Simulation summary

Within r2SCAN+D3(BJ), Fe2P-type BaI2 is found to have a lattice constant a of 9.167 Å, a lattice constant c of 5.162 Å, a density of 5.187 g/cm³, a mean distance to the nearest neighbour of 3.554 Å and a shortest distance from Ba to another atom of 3.459 Å. Measurements on it find a = 9.147, c = 5.173 Å (anti-Fe2P type, powder, high-pressure form). Measurements on BaI2 (orthorhombic, Pnma) find a density of 5.236 g/cm³.

Within rigid-ion Morse (force field), MgZn2O3 [Cm] (Cm atomic arrangement with 50% mixed pairs) is found to have an energy relative to the Cm order with 44% unlike pairs of -0.200 meV/atom.

Within PBE, KBiTi2Se6 [P4/mmm] (on the lattice of KBiHf2Se6) is found to have a mean distance to the nearest neighbour of 2.778 Å and a mean distance from the Ti site to its 6 nearest neighbours of 2.634 Å.

TiCu [P-6m2] was studied in r²SCAN, where its formation energy equals 0.1 eV per atom. When TiCu (P4/nmm) is measured, the formation enthalpy is -22.2 kJ/mol, or -0.115 eV/atom (powder, calorimetry).

Within PBEsol+D3(BJ), InGaAlP3 [P3m1] is found to have a hole mass (harmonic mean over directions) of 0.225 m_e.

Within PBEsol, tetragonal WO3 [P4/nmm] (+3% uniaxial deformation along [110], cell otherwise fixed) is found to have a lowest optical phonon at the zone centre (negative if imaginary) of -335.7 cm⁻¹.

Within PET-MAD-S 1.6 (machine-learned potential), AgAu3Se2 [R-3m] is found to have an elastic constant C11 of 96.78 GPa, an elastic constant C12 of 88.10 GPa, an elastic constant C13 of 78.58 GPa, an elastic constant C33 of 98.93 GPa and an elastic constant C44 of -8.47 GPa.

Within MACE-MPA-0 (machine-learned potential), InGaN2 [R-3m] (at 16 GPa) is found to have a lowest optical phonon at the zone centre (negative if imaginary) of 133.2 cm⁻¹.

Within LDA, hexagonal CdSe (+3% uniaxial deformation along [11-20], cell otherwise fixed) is found to have a lowest optical phonon at the zone centre (negative if imaginary) of 33.87 cm⁻¹.

KLaZr2O6 [I-42m] was studied in PBE0@PBE, where its theoretical band gap equals 6.4 eV.

Within LDA, InGaBi2 [P-4m2] is found to have a mean Fermi velocity of 6.335 10⁵ m/s.

Within PW91, CoGa3 [P42/mnm] (-1% [100] uniaxial strain) is found to have a density of states within about 0.4 eV of the Fermi level of 0.396 states/eV per atom.